Simulation summary

Al4 Pd1 Y5 in P4/mmm, #123 was studied in r²SCAN, where its volume equals 23.0 Å^3/atom.
Hf2 N1 Pt1 in Cmcm, #63 was studied in r²SCAN, where its volume equals 15.0 Å^3/atom.
Ca1 F6 Gd1 Na1 in P3, #143 was studied in r²SCAN, where its volume equals 12.4 Å^3/atom.
Within r²SCAN, Pd1 Se2 Te1 in P2/c, #13 is found to have a volume of 24.4 Å^3/atom.
CaY3S4 in I4/mmm was studied in r²SCAN, where its volume equals 21.4 Å^3/atom.
Within r²SCAN, Be2 Mg1 Rb2 Se4 in C2/m, #12 is found to have a volume of 24.1 Å^3/atom.
Within r²SCAN, C1 S4 Sc8 in R-3m, #166 is found to have a volume of 19.0 Å^3/atom.
Hf5 Mg1 Ru6 in Immm, #71 was studied in r²SCAN, where its volume equals 16.5 Å^3/atom.
Al1 Cs1 P2 Se7 in C2, #5 was studied in r2SCAN+rVV10, where its volume equals 28.7 Å^3/atom.
Within r2SCAN+rVV10, C6H8Br2Cl4N4Pd in C2/c, #15 is found to have a volume of 14.8 Å^3/atom. In experiments on it, the volume is 15.63 Å³/atom (295 K, diffraction).
Within r2SCAN+rVV10, Ba1 I1 La1 O2 in P21/m, #11 is found to have a volume of 27.5 Å^3/atom.
Na2Cu2MnTe4 in C2/m was studied in r²SCAN, where its volume equals 24.9 Å^3/atom.
K6 O1 S2 in P21/c, #14 was studied in r2SCAN+rVV10, where its volume equals 29.4 Å^3/atom.
Within r²SCAN, HfZr2Pd5 in Pbam is found to have a volume of 17.4 Å^3/atom.
Ga1 Nb1 O6 Sr2 in C2/m, #12 was studied in r²SCAN, where its volume equals 12.3 Å^3/atom.
C4H6N6O6 in P-1 was studied in r2SCAN+rVV10, where its volume equals 9.1 Å^3/atom. Experimentally, it has a volume of 10.19 Å³/atom (296 K, diffraction).
Within r2SCAN+rVV10, C12H7BrCl2O3S in P-1, #2 is found to have a volume of 12.4 Å^3/atom.
Li1 Nb1 O8 P2 in C2/m, #12 was studied in r²SCAN, where its volume equals 16.8 Å^3/atom.
Cs2NaIrH6 in P-3m1 was studied in r²SCAN, where its volume equals 19.5 Å^3/atom.
Within r²SCAN, Fe2 Nb1 Sb2 V1 in Pm, #6 is found to have a volume of 16.8 Å^3/atom.
Within r²SCAN, NdGaO3 in Pnma is found to have a volume of 11.6 Å^3/atom. Experimentally, it has a volume of 11.44 Å³/atom (diffraction).
Within r²SCAN, Cu6 Sc2 Zn1 in P-3m1, #164 is found to have a volume of 14.3 Å^3/atom.
Ba5 Sr1 in Cm, #8 was studied in r²SCAN, where its volume equals 65.3 Å^3/atom.
Within r²SCAN, Hf4 In3 Ti2 in C2/m, #12 is found to have a volume of 20.7 Å^3/atom.